Simulation summary

Calculations on CsVCl6 (C2/m) with HSE06 hybrid DFT yield a calculated band gap of 2.05 eV.
Calculations on RbCsAu4P2 (I-4m2) with ωB97X yield a calculated band gap of 5.19 eV.
Calculations on Sc3AlN4 (R-3m) (+2% biaxial strain in the (0001) plane) with r²SCANh yield a calculated band gap of 1.18 eV.
With HSE06+D3(BJ), we obtain for NbSnS$_2$Se$_2$ (P$\bar{6}$m2) (at 1.5 GPa) a calculated band gap of 0.00 eV.
With HSEsol, we obtain for Pt$_5$Rh (P4/mmm) a calculated band gap of 0.00 eV.
Calculations on ordered Cd$_{0.25}$Zn$_{0.75}$O (Pmm2) with HSE06 hybrid DFT yield a calculated band gap of 1.86 eV. Experimentally, Cd0.25Zn0.75O (alloy, P63mc) has a band gap of 2.46 eV (film, near-band-edge luminescence).
Calculations on ordered Sc$_{0.5}$In$_{0.5}$N (R$\bar{3}$m) (at 6 GPa) with DFT (PBEsol) yield a calculated band gap of 1.85 eV.
With HSE06+D3(BJ), we obtain for BSe (R$\bar{3}$m) (+2% biaxial strain in the (0001) plane, other dimensions held) a calculated band gap of 2.53 eV.
Calculations on Be2ZnSSe2 (Cmc21) with GW (G₀W₀@r²SCAN) yield a calculated band gap of 4.61 eV.
Calculations on Cd$_2$MgS$_2$Te (Imm2) with HSE06 hybrid DFT yield a calculated band gap of 1.97 eV.
Calculations on Mg2YNbO6 (R3) (on the lattice of Mg2ScNbO6) with r²SCAN+D3(BJ) yield a calculated band gap of 4.28 eV.
Calculations on W5Cu (P4/mmm) with HSE06 hybrid DFT yield a calculated band gap of 0.00 eV.
With r²SCAN+D3(BJ)+SOC, we obtain for CaMgVI$_6$ (P312) a calculated band gap of 2.32 eV.
With HSE06 hybrid DFT, we obtain for Sr$_2$Bi$_2$O$_7$ (Imma) (+1% biaxial strain in the (010) plane, other dimensions held) a calculated band gap of 1.72 eV.
Calculations on ordered Sc$_{0.75}$Ga$_{0.25}$N (I4/mmm) with HSE06 hybrid DFT yield a calculated band gap of 1.63 eV.
Calculations on MgYZn$_4$ (P6/mmm) with optPBE-vdW yield a calculated band gap of 0.00 eV.